Calculated properties

Cu4As [No. 87], -1.2% uniaxial strain parallel to [110] by PET-OMAD-S (machine-learned potential) (remark: without LO-TO splitting) -> highest Γ-point phonon frequency 199 1/cm
Cu3WAs2 [P-4m2], on the lattice of CrCu3As2 by PBEsol (remark: without LO-TO splitting) -> highest Γ-point phonon frequency 294 1/cm
Sn3O4 [No. 14] by r2SCAN -> calculated lowest direct bandgap 2.385 eV
SnPbYI7 [No. 8] by PET-OMAD-S (machine-learned potential) (remark: without LO-TO splitting) -> highest Γ-point phonon frequency 181 1/cm
RhPd5 [P4/mmm], -1% biaxial strain in the (100) plane by r2SCAN -> density of states within about 0.2 eV of the Fermi energy 1.895 states/eV per atom, energy difference ΔE with respect to the unstrained lattice 2.519 meV/atom, mean in-plane stress σ∥ (positive = tensile) -2.720 GPa
NaLi2P [Fm-3m] by QSGW -> calculated E_gap 3.0 eV
beta-LiRhO2 by PET-MAD-S 1.6 (machine-learned potential) -> average volume per atom 9 Å^3/atom
Cs2ThIBr5 [No. 8] by PET-OMat-S (machine-learned potential) -> max. Γ phonon freq. (computed cell) 176.4 1/cm, alloy formation enthalpy from the P-3m1 parent compounds Cs2ThI6 and Cs2ThBr6 2.055 meV/atom
Al4NPAs2 [P-42m], +2% biaxial strain in the (001) plane, other dimensions held by HSE06 -> calculated E_gap 0.7 eV
ErFe2Si2 [No. 139], +1% (001) biaxial strain by WC -> total magnetic moment per atom 0.6 Bohr magnetons per atom
Pb2ZnSSe2 [No. 44] by HISS+SOC -> calculated lowest direct bandgap 2.008 eV, harmonic average of the effective mass of holes over crystal directions 0.662 m₀
Nb [Fddd] by MEAM (force field) (remark: doubtful: it relaxed to a cell whose proportions differ from the given one's by over 8%) -> average volume per atom 18 Å^3/atom; vs measured: Nb (Im-3m): volume = 18.07 Å³/atom (diffraction)